[GGA-PBE] Ba₂ZnS₃ (P6̄): density ρ = 3.319 g cm⁻³, mean nearest-neighbour distance = 2.550 Å, cell parameter a = 7.426 Å, lattice parameter c = 4.571 Å, average distance from the Zn site to its 3 nearest neighbors = 2.278 Å; vs lab value: Ba2ZnS3 (orthorhombic, Pnma): density = 4.52 g/cm³ (calculated from lattice parameters)
[SevenNet-l3i5 (machine-learned potential)] ZnBi (Pbca), +0.8% equibiaxial strain in (001): V/N = 28.6 Å³/atom; vs lab value: unstrained ZnBi (P63mc): volume = 33.44 Å³/atom (diffraction)
[HSE06@PBE] AlYO₃ (P3m1), under biaxial strain of +2% in the (0001) plane, other dimensions fixed: computed lowest direct bandgap = 4.421 eV
[PET-MAD-S 1.6 (machine-learned potential)] LaGaAl₂Sb₄ (Cm): bulk modulus B_0 = 43 GPa
[DFT-LDA] InAlSb₂ (P4̄m2), P = 8 GPa (remark: without LO-TO splitting): maximum zone-center phonon frequency (no LO-TO splitting) = 357 1/cm
[GGA-PBE] PbZnSe₂ (R3m): computed band gap = 0.65 eV
[HSEsol] CaTiO₃ (Pm3̄m), same cell size and shape as PbTiO₃: computed lowest direct bandgap = 3.646 eV; vs lab value: unstrained CaTiO3 (orthorhombic perovskite, Pnma): smallest direct gap = 3.5 eV (Gamma-Gamma, approximate)
[GGA-PBEsol] PtAgCu₄ (Pm), under biaxial strain of +1% in the (001) plane, other dimensions fixed: near-Fermi-level density of states (DOS, window half-width ≈ 0.2 eV) = 0.293 states/eV per atom, E_strain = 2.810 meV/atom, mean in-plane stress (negative in compression) = 3.798 GPa